Simulation summary

Mn₄C₃O (No. 166) / MACE-MPA-0 (machine-learned potential) / volume per atom: 9.4 Å³/atom
La₂FeIr₄Si₃ (No. 115) / DFT-PBEsol (remark: not the ground state; without LO-TO splitting) / highest Γ-point phonon frequency: 429 1/cm
MgFe₃O₄ (No. 221), spins parallel / DFT-PBEsol / volume per atom: 9.6 Å³/atom
Hg2MgTe3 (P-3m1) / PET-OMat-S (machine-learned potential) / volume per atom: 28.6 Å³/atom
Co₂Sn₃ (No. 194) / BEEF-vdW / DOS within ~0.2 eV of EF: 0.748 states/eV per atom
dimagnesium titanate (No. 122) / SevenNet-l3i5 (machine-learned potential) / E_f: -2.84 eV per atom [measured: Mg2TiO4 (Fd-3m): formation enthalpy = -2164 kJ/mol, or -3.2041 eV/atom (298 K)]
CsMg₃CdP₃ (No. 25) / DFT (LDA) / harmonic mean of the directional hole effective masses: 0.821 mₑ
Rb4ZrTiBi4 (I222) / DFT-r2SCAN (remark: doubtful) / average electron effective mass: 3.53 mₑ
BaCuPTe₄ (No. 82) / DFT-r2SCAN (remark: doubtful: the gap is so narrow that the bands may be inverted) / average electron effective mass: 1.16 mₑ
Cu2NiSnO4 (P2/m), spins up-up-down-down / DFT-r2SCAN / largest single-site spin moment (m_max): 1.633 μB / magnetic energy difference E − E(FM start): -2.789 meV per Ni atom
TlInCdGeSe4 (I222) / MS2 (remark: doubtful: it includes the strain energy of another functional's geometry) / E_f: -0.36 eV per atom
ZrScZn₄ (No. 186) / DFT-HSE06 / DOS within ~0.4 eV of EF: 0.728 states/eV per atom
Al₇P₂N₃Sb₂ (No. 8) / PET-MAD-S 1.6 (machine-learned potential) / lowest Γ-point phonon frequency excluding acoustic modes (imaginary reported as negative): 65.42 1/cm
InAlS₃ (No. 161), -1% biaxial strain in the (0001) plane / DFT-PBEsol (remark: without LO-TO splitting) / highest Γ-point phonon frequency: 375 1/cm
IrCu₄Ag (No. 156), +3% uniaxial strain along [11-20], other dimensions held / DFT-HSE06 / calculated VBM–CBM gap: 0.00 eV
Pd₅Au₂Cu (No. 139), +2.25% uniaxial strain along [100], other dimensions held / DFT-r2SCAN / avg. NN distance rNN: 2.758 Å / shortest Cu–neighbor distance in the first coordination shell: 2.758 Å / longest Cu bond length in the first coordination shell: 2.820 Å
Co6PdNi (Pmm2) / EAM (force field) / bulk modulus B0: 180 GPa
Ga₅Al₃Se₅S₃ (No. 156), +0.75% uniaxial strain along [1-100] / r2SCAN+D3(BJ) / energy relative to the unstrained structure: 0.361 meV atom⁻¹ / uniaxial stress (+ tensile, − compressive): 0.754 GPa
Cr₃Pt₁₃ (No. 38) / PET-OMat-S (machine-learned potential) (remark: not the ground state) / bulk modulus B0: 206 GPa
CeGa (No. 63) / r2SCAN+SOC / magnetic moment: 0.58 μB/atom
Zn₂Ti₂SnO₈ (No. 12) / SevenNet-0 (machine-learned potential) / E_f: -2.22 eV per atom
Sn2Hg2SSeTe2 (R3m) / DFT-PBEsol / mass per unit volume: 8.028 g cm⁻³ / avg. NN distance rNN: 2.920 Å / lattice parameter along the a axis: 4.218 Å / unit-cell parameter c: 40.46 Å / average of the 6 shortest interatomic distances from the Hg site: 2.938 Å
MoCo₇ (No. 47) / DFT-r2SCAN / E_f: 0.09 eV per atom
Zr₃W₃C₅ (No. 8), +1% biaxial strain in the (001) plane / DFT-r2SCAN / longest C bond length in the first coordination shell: 2.378 Å / (001) out-of-plane strain: -0.641 %
Pb₂SnS₃ (No. 59) / DFT-HSE06 (remark: doubtful: it includes the strain energy of another functional's geometry) / E_f: -0.48 eV per atom
sodium iron trifluoride (No. 63), -2% uniaxial strain along [010] / DFT-PBEsol / calculated VBM–CBM gap: 0.00 eV
BaRhIrSn2 (P4/nmm) / SevenNet-l3i5 (machine-learned potential) / stiffness matrix element C44: 18.11 GPa / polycrystalline Poisson's ratio ν (Hill average): 0.404 / polycrystalline longitudinal elastic wave velocity vl: 3.445 km s⁻¹ / transverse sound velocity vt of the polycrystalline aggregate: 1.381 km s⁻¹ / θD from elastic constants: 161.6 K
Al₃TeSe₂ (No. 12) / rev-vdW-DF2 / E_f: -0.59 eV per atom
chromium monosilicide (No. 14), -2% uniaxial strain along [100] / MACE-MPA-0 (machine-learned potential) / volume per atom: 12.1 Å³/atom [measured: unstrained CrSi (P213): volume = 12.33 Å³/atom (diffraction)]
Zr₃S₂Se₂Te₂ (No. 156) / HSE12 (remark: doubtful) / calculated VBM–CBM gap: 0.21 eV
MnRh₂WO₈ (No. 65), -1.2% biaxial strain in the (100) plane / DFT-r2SCAN / lattice parameter along the a axis: 6.470 Å / lattice parameter b: 6.385 Å / unit-cell parameter c: 5.993 Å / mass per unit volume: 7.681 g cm⁻³ / avg. NN distance rNN: 1.931 Å / shortest W–neighbor distance in the first coordination shell: 1.923 Å
NbVI₆ (No. 162) / r2SCAN+D3(BJ) / lattice parameter along the a axis: 7.147 Å / unit-cell parameter c: 6.519 Å / mass per unit volume: 5.214 g cm⁻³ / avg. NN distance rNN: 2.800 Å